First-principles data

Calculations on CaLaCu3Si in Cmmm, No. 65 with r²SCAN yield a volume of 20.7 Å³ per atom.

Calculations on Ti4C2S3 in P63/mmc, No. 194 with r²SCAN yield a magnetic moment of 0.00 μB per atom.

Calculations on the H_i defect in ZnBe3Te4 in P3m1, No. 156 with r2SCAN, against HSE06's band edges yield a defect's donor level, below the conduction-band bottom of 2.15 eV, a defect's acceptor level, above the valence-band top of 0.46 eV, a defect's deepest level, from the nearer band edge of 0.46 eV and a formation energy of interstitial H⁺ at the valence-band top of 1.70 eV.

With r²SCAN, we obtain for cubic double perovskite Ba2ZnWO6 (110) an ionization energy of 5.79 eV.

With r²SCAN, we obtain for the (041) surface of Pd6Hg2Sb in Cmmm a surface energy of 1.08 J/m².

With HSE06+D3, we obtain for HgCdTeS in R3m, No. 160 a magnetic moment of 0.00 μB per atom.

Calculations on Sr4PbO5 in I4/m with HSE yield a theoretical band gap of 3.46 eV.

Calculations on BaZn(PO4)F in P1 with r²SCAN yield a formation energy of -2.79 eV per atom.

With r2SCAN+U, we obtain for V2SiO4 in Pnma, No. 62 a formation energy of -2.58 eV per atom.

Calculations on TaVO5 in P4/n, No. 85 with r2SCAN+U yield a volume of 13.0 Å³ per atom. Experiment gives TaVO5 (Pnma) a volume of 16.19 Å³/atom (diffraction).

Calculations on Ni2TiSi2O8 in C2/m, No. 12 with r2SCAN+U yield a shear modulus of 101 GPa and a Young's modulus of 258 GPa.

With HSEsol, we obtain for Ba8Bi8HCl39 in P2, No. 3 a theoretical band gap with spin-orbit coupling of 2.11 eV, a density of 3.44 g/cm³ and an energy above competing phases of 93 meV/atom.

With r²SCAN, we obtain for ZnZr4N5 in P2/m, No. 10 a density of 5.97 g/cm³, an energy above competing phases of 106 meV/atom, a cohesive energy of 6.37 eV/atom and a states at Fermi level of 0.14 per eV per atom.

Calculations on La3NbO7 (101) in Cmcm, No. 63 with r²SCAN yield a surface energy of 0.88 J/m².

With r2SCAN+rVV10, we obtain for CaMgSnTe3 in P3m1, No. 156 a volume of 30.2 Å³ per atom.

Calculations on CaGeN2 in Pca21, No. 29 with HSE yield a theoretical band gap of 3.89 eV.

Calculations on SnSO4 in Pnma, No. 62 (compare: mixture) with DFT-LDA yield a volume in LDA of 12.97 Å³ per atom and a formation energy in LDA of -1.678 eV per atom. Experimentally, it has a volume of 13.87 Å³/atom (diffraction) and a formation enthalpy of -887 kJ/mol (298.15 K).

Calculations on Ta6Ni8Be15 in Fm-3m, No. 225 with r²SCAN yield a density of 9.35 g/cm³, an energy above competing phases of -70 meV/atom, a cohesive energy of 5.32 eV/atom and a states at Fermi level of 0.31 per eV per atom.

Calculations on the (211) surface of PtBe12 in I4/mmm with r²SCAN yield a surface energy of 1.74 J/m².

Calculations on ordered GaSb0.125As0.875 in F-43m, No. 216 with r²SCAN yield a binding energy of a hydrogen-like donor of 2.9 meV, an orbital radius of a hydrogen-like donor of 174.0 Å and a static permittivity that screens a point charge of 14.4.

Calculations on Sr3SiO5 in P4/ncc with an estimate of Ce³⁺'s light (r2SCAN+U ΔSCF and a learned potential's force constants) yield an estimated Stokes shift of Ce³⁺ of 0.37 eV and an estimated width of each of Ce³⁺'s two emission bands at 300 K of 246 meV.

With r2SCAN+U, we obtain for Lu3TiO6 in R-3, No. 148 a shear modulus of 58 GPa and a Young's modulus of 157 GPa.

With r²SCAN, we obtain for Hf3H2S2 in I41/acd, No. 142 a bulk modulus of 139 GPa.

Calculations on La8RhTi7Nb7MoO48 in P1, No. 1 with r2SCANh yield a volume of 12.6 Å³ per atom.

With r²SCAN, we obtain for Ba2Ag(PO4)2 in C2/m, No. 12 a volume of 16.7 Å³ per atom.

Calculations on NaRhP2O7 in P21/c, No. 14 with r2SCAN+rVV10 yield a density of 3.96 g/cm³, an energy above competing phases of -26 meV/atom and a cohesive energy of 5.18 eV/atom.

With r2SCAN+rVV10, we obtain for GaAlAs2O8 in P-1, No. 2 a bulk modulus of 235 GPa.

Calculations on AlO(OH) in I4/m, No. 87 with r²SCAN yield a mean surface energy of the equilibrium shape of 0.27 J/m², a share of the equilibrium shape on its main form of face of 90 %, a flatness of the equilibrium shape of 1, an elongation of the equilibrium shape of 5.52, a sphericity of the equilibrium shape of 0.64 and a formation energy of a 5 nm particle of -2.401 eV per atom. In experiments on AlO(OH) (boehmite, Cmcm), the mean surface energy is 0.5 J/m².

With r²SCAN, we obtain for α-BiB3O6 a volume of 11.4 Å³ per atom. When BiB3O6 (C2) is measured, the volume is 11.13 Å³/atom (diffraction).

Calculations on Th3P4 in I-43d with r²SCAN yield a volume of 23.3 Å³ per atom. As measured, it has a volume of 22.85 Å³/atom (diffraction).

Calculations on Na11Zr24N36 in Cm with r²SCAN yield a density of 5.10 g/cm³, an energy above competing phases of 71 meV/atom, a cohesive energy of 6.05 eV/atom and a states at Fermi level of 0.20 per eV per atom.

Calculations on ErPt2Ga (10-13) in P63/mmc, No. 194 (another cut) with r²SCAN yield a surface energy of 1.40 J/m².